Computed values

Within LDA, hexagonal La2 Si3 Y2 (P-6m2) (at 1.5 GPa) is found to have a density of electronic states g(E) within roughly 0.2 eV on either side of the Fermi level of 0.913 states/eV per atom.
tetragonal Cd1 Se2 Zn1 (I-42d) was studied in Stillinger-Weber (force field), where its isotropic shear modulus μ (Hill approximation) equals 30.10 GPa, its VRH Young's modulus equals 77.37 GPa, its elastic constant C11 equals 91.51 GPa, its elastic constant C12 equals 39.97 GPa, its elastic constant C13 equals 45.46 GPa and its elastic constant C33 equals 96.41 GPa.
Within r²SCAN+D3(BJ), orthorhombic Br2 F2 Sn1 (Cmmm) (+2.4% biaxial strain in the (010) plane) (remark: without LO-TO splitting) is found to have a highest Γ-point phonon frequency of 339 cm⁻¹.
Within SevenNet-0 (machine-learned potential), Hf3Mo3C2N4 (P-3m1) (at 20 GPa) is found to have an atomic volume of 10.6 Å^3/atom.
Within GFN1-xTB (tight binding), SnGe7 (P-43m) (remark: without LO-TO splitting) is found to have a highest Γ-point phonon frequency of 230 cm⁻¹. Experiment gives Ge0.875Sn0.125 (alloy, diamond cubic, biaxially strained, Fd-3m) a highest zone-centre phonon of 295 cm⁻¹ (film, 125 K, Raman spectroscopy).
Within PBE+D3(BJ), trigonal S1 Se3 Zr2 (P3m1) (remark: without LO-TO splitting) is found to have a highest Γ-point phonon frequency of 311 cm⁻¹.
Within GGA-PBE, corderoite (Hg3S2Cl2) (at 2 GPa) is found to have an atomic volume of 25.9 Å^3/atom. Measurements on Hg3S2Cl2 (I213) at ambient pressure find a volume of 25.52 Å³/atom (diffraction).
A sheet of GeSc2Se4 (+1.5% biaxial strain in its plane) was studied in r²SCAN (remark: doubtful), where its ionisation energy equals 5.12 eV.
PdSi (F-43m) (at 12 GPa) was studied in RPBE, where its atomic volume equals 18.6 Å^3/atom. Experimentally, PdSi (Pnma) at ambient pressure has a volume of 14.51 Å³/atom (diffraction).
orthorhombic Co2 Fe2 Ni3 Pt1 (Pmm2) was studied in GGA-PBE, where its E_form equals -0.11 eV atom⁻¹.
Within r²SCAN, trigonal Pb1 S3 Se1 W1 (P3m1) (at 3 GPa) is found to have a density of electronic states g(E) within roughly 0.2 eV on either side of the Fermi level of 0.566 states/eV per atom.
Within PET-MAD-S 1.6+D3(BJ) (machine-learned potential), hexagonal Ag1 Cl1 (P6_3mc) (remark: without LO-TO splitting) is found to have a highest Γ-point phonon frequency of 213 cm⁻¹. In the lab, Ag1 Cl1 (Fm-3m) shows a highest zone-centre phonon of 105 cm⁻¹ (290 K, far-infrared reflection).